crystal & symmetry & case & experimental value & theory & remark & result \\
\hline
tetragonal TaMo3 & P4/mmm & - & - & LDA & - & formation energy per atom -0.13 eV/atom \\
tetragonal Li2In & I4/mmm & - & - & r2SCAN & - & ρ(300 K) 13.5 μΩ cm \\
vacancy-ordered double perovskite Cs2RuBr6 & - & - & - & PBEsol & - & max. atomic spin moment ms 1.338 Bohr magnetons \\
rhombohedral TaNb2Au6 & R-3m & - & - & PBEsol & - & average volume per atom 16.8 Å^3/atom \\
Li2ZnSnS3Se & P1 & - & - & r2SCAN & - & formation energy per atom -1.04 eV/atom \\
cubic Ba3MgO & Pm-3m & - & - & SCAN & - & average volume per atom 34.6 Å^3/atom \\
orthorhombic Ba2Ir2RhAuB4 & C222 & - & - & r2SCAN & - & average volume per atom 17.8 Å^3/atom \\
La3LuAg4O4 & I4mm & - & - & r2SCAN+D3(BJ) & - & density of electronic states g(E) within roughly 0.4 eV on either side of the Fermi level 0.214 states/eV per atom \\
rhombohedral strontium iodide (SrI2) & R-3m & - & SrI2 (Pbca): volume 41.18 Å³/atom (diffraction) & HSE06+D3 & - & average volume per atom 47.6 Å^3/atom \\
cubic CrFe4Cu & F-43m & - & - & PBEsol & doubtful & average volume per atom 11.3 Å^3/atom \\
orthorhombic ordered InP0.6As0.4 & Imm2 & - & - & r2SCAN & - & formation energy per atom -0.38 eV/atom \\
tetragonal Sc3Co2Ga & P4/mmm & uniaxial strain ∥ [001]: -3.6%, transverse dimensions constant & - & HSE06 & - & calculated band gap 0.00 eV \\
tetragonal Be2SnGeP4 & I-4 & - & - & EV93 & - & calculated minimum direct band gap 1.550 eV \\
rhombohedral Hg7Se5Te2 & R3m & - & - & Stillinger-Weber (force field) & - & arithmetic mean of the Voigt and Reuss shear moduli 16.67 GPa; Hill-averaged Young's modulus 44.79 GPa; elastic stiffness coefficient c11 70.95 GPa; elastic stiffness coefficient c12 36.59 GPa; elastic stiffness coefficient c13 34.70 GPa; elastic stiffness coefficient c33 76.39 GPa \\
trigonal Cs2LiScCl6 & P-3m1 & - & - & PBEsol & - & elastic stiffness coefficient c13 4.10 GPa; elastic stiffness coefficient c33 41.23 GPa; elastic stiffness coefficient c44 2.86 GPa; Poisson's ratio νH in the Hill approximation 0.303; vL (polycrystal) 2.722 km/s; S-wave velocity of the polycrystalline material 1.447 km/s \\
Sr2STe & R-3m & - & - & r2SCAN & - & arithmetic mean of the Voigt and Reuss shear moduli 27.56 GPa; Hill-averaged Young's modulus 67.88 GPa; elastic stiffness coefficient c11 75.86 GPa; elastic stiffness coefficient c12 22.40 GPa; elastic stiffness coefficient c13 28.08 GPa \\
BaMgInSn2 & I-4m2 & - & - & HSE06 & without LO-TO splitting & highest Γ-point phonon frequency 200 cm⁻¹ \\
orthorhombic Mn3HgS3Te & Pmm2 & lattice parameters set to Mg3HgS3Te values & - & r2SCAN & without LO-TO splitting & highest Γ-point phonon frequency 277 cm⁻¹ \\
Zr3Mn3Co3Si2Ge & Imm2 & - & - & MACE-MPA-0 (machine-learned potential) & - & formation energy per atom -0.34 eV/atom \\
27R-silicon carbide & - & -1.5% axial strain in the [1-100] direction & unstrained SiC (27R, R3m): a = 3.073, c = 67.86 Å, density 3.21 g/cm³ & HSE06 & - & lattice parameter a 3.041 angstrom; unit cell dimension c 67.95 angstrom; mass density 3.272 g/cm^3; ⟨dNN⟩ 1.867 angstrom; shortest Si nearest-neighbour distance 1.866 angstrom; d_max from Si to its first coordination shell 1.889 angstrom \\
AlSe & Pnnm & - & - & LDA & doubtful: it includes the strain energy of another functional's geometry & formation energy per atom -0.60 eV/atom \\
orthorhombic Na4Au2PBi & Amm2 & - & - & TPSS & - & average volume per atom 24.7 Å^3/atom \\
hexagonal RbBrF2 & P63/mmc & +2% equibiaxial strain in (0001), other strain components zero & - & LDA & - & calculated band gap 2.78 eV \\
tetragonal Rb2MnGeS4 & I-42m & - & - & r2SCAN+rVV10 & - & magnetization M 0.00 μ_B/atom \\
triclinic SnZrI4Cl2 & P-1 & - & - & PBEsol & - & bulk elastic modulus 13 GPa \\
tetragonal KBaSeCl & P4/mmm & - & - & HSE06 & - & calculated band gap 3.25 eV \\
Al3PAs2 & P3m1 & - & - & PET-OMAD-S (machine-learned potential) & - & average volume per atom 22.0 Å^3/atom \\
SrAgBi & I41md & at 4 GPa & - & r2SCAN & - & density of electronic states g(E) within roughly 0.2 eV on either side of the Fermi level 0.240 states/eV per atom \\
BaMgAl & I4/mmm & -2% uniaxial strain along [110] & - & r2SCAN+SOC & - & density of electronic states g(E) within roughly 0.2 eV on either side of the Fermi level 0.626 states/eV per atom; ΔE vs. the undeformed cell 1.851 meV atom⁻¹; σ_uniaxial (tensile > 0) -0.961 GPa \\
cubic In3Zn & Pm-3m & - & - & LDA & - & formation energy per atom 0.10 eV/atom \\
WRu3Cu2 & P4/mmm & on the lattice of WPt3Cu2 & - & r2SCAN & - & bulk resistivity × MFP, c direction 12.04 10⁻¹⁶ Ω m² \\
tetragonal SrHfPdAs2 & I-4m2 & - & - & PBEsol & - & density of electronic states g(E) within roughly 0.2 eV on either side of the Fermi level 0.113 states/eV per atom; arithmetic mean of the Voigt and Reuss shear moduli 20.62 GPa; Hill-averaged Young's modulus 56.17 GPa; elastic stiffness coefficient c11 111.8 GPa; elastic stiffness coefficient c12 70.37 GPa; elastic stiffness coefficient c13 45.62 GPa \\